First-principles data

DFT (r2SCAN) gives CuAlCl4 (space group P-42c) a volume of 24.6 Å³ per atom. When CuAlCl4 (Pna21) is measured, the volume is 25.06 Å³/atom (293 K, diffraction). DFT-PBE gives SbB3O6 (space group P1) a volume of 31.0 Å³ per atom. r2SCAN+U predicts that CrMgMnO4 (space group C2/c) has a volume of 10.6 Å³ per atom. r2SCAN+rVV10 gives BaRb4S3 (space group Cmcm) a volume of 47.7 Å³ per atom. DFT (r2SCAN) gives LiCuSe (space group Pnma) a volume of 19.3 Å³ per atom. r2SCAN+rVV10 predicts that I6K2Te (space group P4/mnc) has a volume of 41.3 Å³ per atom. r2SCAN+U gives F2Ti (space group P-31m) a volume of 13.1 Å³ per atom. Experiment gives F2Ti (Fm-3m) a volume of 11.42 Å³/atom (diffraction). r2SCAN+rVV10 predicts that BiLuO8P2 (space group I-4m2) has a volume of 12.2 Å³ per atom. r2SCAN+D4 gives Bi4GeTe7 (space group P-3m1) a volume of 33.9 Å³ per atom. r2SCAN+D4 predicts that ClH5Y2 (space group P3m1) has a volume of 11.8 Å³ per atom. DFT (r2SCAN) gives AgO3Ti (space group Im-3) a volume of 10.8 Å³ per atom. r2SCAN+rVV10 predicts that K4SeS2 (space group R-3m) has a volume of 31.1 Å³ per atom. DFT (r2SCAN) gives LiBi2FeS5 (space group C2/m) a volume of 21.6 Å³ per atom. DFT-PBE predicts that Hf2Mg2O11Ta2 (space group C2/m) (NM calculation) has a volume of 13.4 Å³ per atom. DFT (r2SCAN) predicts that Mg2S4Sn (space group I-42m) has a volume of 25.5 Å³ per atom. r2SCAN+U predicts that IrMnNa2O6 (space group C2/m) has a volume of 10.3 Å³ per atom.